DFT results

Al1 In2 P3 [I-4m2] by PET-OMAD-S (machine-learned potential) → volume per atom 23.6 A^3/atom
RuCuGa4 [Pmmm] by MACE-MPA-0 (machine-learned potential) → volume per atom 16.0 A^3/atom
Al1 Ga4 In1 N6 [Cm] by DFT (r2SCAN) → volume per atom 11.8 A^3/atom
carborundum [P63mc], (0001) in-plane biaxial strain of -0.5% by PET-OMat-S (machine-learned potential) → volume per atom 10.4 A^3/atom [measured: unstrained SiC (R3m): volume = 10.33 Å³/atom (diffraction)]
CdI2-type hafnium(IV) selenide by vdW-DF-cx → volume per atom 24.3 A^3/atom
Pt1 Si1 V6 [Pm-3] by DFT (PBE) → volume per atom 13.5 A^3/atom
C1 Ge1 Sn2 [P-4m2], (001) in-plane biaxial strain of +2% by DFT (PBEsol) → volume per atom 22.0 A^3/atom
As4 Ba3 Cd2 [C2/m] by DFT (PBE) → volume per atom 30.8 A^3/atom [measured: volume = 29.56 Å³/atom (296 K, diffraction)]
dhcp metallic silver by EAM (force field) → volume per atom 17.1 A^3/atom [measured: volume = 18.04 Å³/atom (diffraction)]
Ag4 Bi1 In1 [P-6m2], at 8 GPa by DFT (PBE) → volume per atom 19.6 A^3/atom
Ge1 O4 Ti1 [Cmmm] by SevenNet-0 (machine-learned potential) → volume per atom 10.3 A^3/atom
delta2-molybdenum mononitride by DFT (PBEsol) → volume per atom 9.9 A^3/atom [measured: MoN (P63mc): volume = 10.01 Å³/atom (diffraction)]